We ran r2SCAN+rVV10 on As substituting for O (next to 1 Fe) in Sr4FeSbO8 in Cmmm (1 in 16) (remark: not the ground state) and found that its cell spin magnetic moment is 9 μB and its maximum spin magnetic moment on a single atom is 3.961 μB.

When HfGa2-type TiAl2 is calculated with SOGGA, the electronic DOS in a window of about ±0.4 eV centered on the Fermi energy is 0.453 states/eV per atom.

When ZrSHCl in R3m, #160 is calculated with rev-vdW-DF2, the lowest ω_opt(Γ) (< 0 if imaginary) is 186.2 cm-1.

When v_O (q = 0) (site 3 of 3) in magnesium sulfate in Pmn2_1, #31 (24 atoms per supercell) is calculated with DFT-HSE06, the theoretical maximum bandgap in the neighbourhood of the Fermi energy is 6.455 eV and the theoretical HOMO-LUMO energy gap ΔEHL is 6.455 eV.

We ran MS-PBEl on a neutral Al vacancy (site 1 of 2) in WAlN2 in P3m1 (32-atom cell, from the pure elements) (remark: doubtful: it includes the strain energy of another functional's geometry) and found that its defect formation energy is 5.17 eV.

When v_Bi (q = 0) in SmBi2O4Br in P4/mmm, #123 (32-site supercell, all Δμ = 0 relative to the elemental phases) is calculated with PET-OMat-S (machine-learned potential), the defect formation energy is 6.61 eV.

When Se substituting for N (site 3 of 5) in Hf3Nb4C2N5 in P1 (1 in 10) is calculated with HSEsol (remark: doubtful: the cells may differ in a second way, such as a distortion that only some of them made, so their differences needn't come from the stated change), the electronic DOS in a window of about ±0.4 eV centered on the Fermi energy is 0.217 states/eV per atom.

When Ti5VIr6(001) surface in Immm, #71 (12.1 Å thick layer) is calculated with DFT-r2SCAN, the E_surf is 2.61 J m-2.

We ran optB88-vdW on Cu_Ag (site 2 of 3) in PtAg5 in P-6m2, #187 (1 out of 20) (remark: doubtful) and found that its electronic DOS in a window of about ±0.4 eV centered on the Fermi energy is 0.350 states/eV per atom.

We ran HISS+SOC on a neutral Ir vacancy (site 2 of 2) in Ti6Ir7Al16 in Fm-3m (29-atom cell) and found that its electronic DOS in a window of about ±0.4 eV centered on the Fermi energy is 0.298 states/eV per atom.

We ran DFT-PBEsol on MgTi2C in P6_3/mmc, #194 and found that its E_form is -0.51 eV per atom.

When ordered CsLi2As0.5Sb0.5 in Pmm2, #25 is calculated with DFT-r2SCAN, the cell parameter a is 4.652 Å, the lattice parameter b is 7.311 Å and the c lattice constant is 6.947 Å.

When ZnCd2Hg4STe6 in Cm is calculated with PET-MAD-S 1.6 (machine-learned potential), the E_form is -0.38 eV per atom.

When CaAg2Ge2(100) surface in I4/mmm, #139 (6.4 Å thick layer) is calculated with DFT-r2SCAN, the avg. NN distance rNN is 2.637 Å, the film thickness (nucleus to nucleus) is 4.755 Å and the minimum nearest-neighbour distance is 2.386 Å.

We ran DFT-PBEsol on B_C in Ti3AuC in Pm-3m, #221 (1 out of 8) and found that its electronic DOS in a window of about ±0.4 eV centered on the Fermi energy is 0.674 states/eV per atom.

We ran DFT-HSE06 on Cu2Sn2As2PSb in P1 (remark: doubtful: it includes the strain energy of another functional's geometry) and found that its E_form is 0.02 eV per atom.

We ran DFT-r2SCAN on the (001) surface of MnTiF6 in Fm-3m (15.8 Å film) and found that its net magnetic moment μ is 0.62 μB/atom.

We ran DFT-PBEsol on a neutral Te-on-Ge antisite (site 3 of 4) in Cu2GeTe3 in P1 (24-atom cell) and found that its electronic DOS in a window of about ±0.4 eV centered on the Fermi energy is 0.376 states/eV per atom.

We ran DFT (LDA) on Cs2KMoBr6 in Fm-3m, #225 and found that its average electron effective mass is 1.67 mₑ.

We ran DFT-PBEsol on Co_Pt (q = 0) in Ir2CoPt in R3m, #160 (36 atoms per supercell) and found that its electronic DOS in a window of about ±0.4 eV centered on the Fermi energy is 1.181 states/eV per atom, its electron spin polarization in an energy window around EF is -17.15 %, its cell spin magnetic moment is 17.04 μB and its maximum spin magnetic moment on a single atom is 1.812 μB.

When Te_i (q = 0) in CdGeTeO6 in P312, #149 (27-site supercell, all Δμ = 0 relative to the elemental phases) is calculated with DFT-PBEsol, the defect formation energy is 4.27 eV.

We ran r2SCAN+D3(BJ) on P substituting for Se in a sheet of HfPtS3Se (25% P) (remark: doubtful) and found that its conduction band minimum below the vacuum level is 5.46 eV.

We ran DFT-HSE06 on As substituting for O (site 1 of 4) in LaVO4 in P21/c (1 in 16) and found that its theoretical maximum bandgap in the neighbourhood of the Fermi energy is 1.644 eV, its theoretical HOMO-LUMO energy gap ΔEHL is 1.644 eV, its cell spin magnetic moment is 1 μB and its maximum spin magnetic moment on a single atom is 0.376 μB. Experimentally, undoped LaVO4 (monoclinic monazite, P21/c) has a band gap of 3.4 eV (powder, 300 K, diffuse reflectance).

When Ba_Sr in SrGaSi in I4_1md, #109 (1 out of 10) is calculated with DFT (LDA) (remark: doubtful: it includes the strain energy of another functional's geometry), the substitutional energy is 0.26 eV.